{"formula": "ScFe6Ge6", "sg": "P6/mmm, hexagonal", "case": "spins ferromagnetic", "xc": "PBEsol", "total magnetic moment per atom [μ_B/atom]": 0.8}
{"formula": "CaV2F8", "sg": "I4/mmm, tetragonal", "xc": "r2SCAN", "maximum local spin moment [μ_B]": 1.900}
{"formula": "Ca7La", "sg": "P-6m2", "case": "-3% biaxial strain in the (0001) plane, other dimensions held", "xc": "r2SCAN", "computed energy band gap [eV]": 0.0}
{"formula": "Hf2ZrTiN4", "sg": "Cmmm", "case": "+1.8% shear strain between [001] and [010]", "xc": "PBEsol", "near-Fermi-level density of states (DOS, window half-width ≈ 0.2 eV) [states/eV per atom]": 0.352, "ΔE vs. the undeformed cell [meV per atom]": 1.446, "σ_shear [GPa]": 2.422}
{"formula": "MgZn2O3", "sg": "P3m1, trigonal", "xc": "HSE06@PBE", "computed energy band gap [eV]": 3.0, "measured": "MgZn2O3 (alloy, P63mc): band gap = 3.99 eV (film, optical transmission)"}
{"formula": "Ca2TiRuO6", "sg": "P4/mmm, tetragonal", "xc": "PBE", "ρ_calc [g/cm3]": 4.586, "nearest-neighbor distance averaged over all atoms [Å]": 2.092, "a-axis length [Å]": 5.540, "cell length c [Å]": 3.835, "Ca-site bond length averaged over the 12 nearest neighbours [Å]": 2.751}
{"formula": "Cr4CN3", "sg": "Pmmm, orthorhombic", "xc": "MACE-MPA-0 (machine-learned potential)", "formation energy from the elements [eV per atom]": -0.3}
{"formula": "Fe4Ni", "sg": "Fmmm, orthorhombic", "case": "-1.5% biaxial strain in the (001) plane", "xc": "LDA", "mean atomic volume [Å3/atom]": 10}
{"formula": "21R-silicon carbide", "case": "-1% uniaxial strain along [0001]", "xc": "LDA", "computed energy band gap [eV]": 1.8, "measured": "unstrained SiC (21R, R3m): band gap = 2.86 eV (4.2 K, indirect, exciton gap (exciton binding energy not added))"}
{"formula": "Re2SSeTe2", "sg": "P3m1, trigonal", "xc": "r2SCAN+rVV10", "near-Fermi-level density of states (DOS, window half-width ≈ 0.2 eV) [states/eV per atom]": 0.861}
{"formula": "Au3Cu3In2", "sg": "Amm2, orthorhombic", "xc": "PET-OMAD-S (machine-learned potential)", "Hill shear modulus [GPa]": 23.49, "Young's modulus E in the Hill approximation [GPa]": 65.86}
{"formula": "Li7Sn2", "sg": "Cmmm", "case": "+0.5% uniaxial strain along [010]", "xc": "r2SCAN", "longest Sn bond length in the first coordination shell [Å]": 3.436}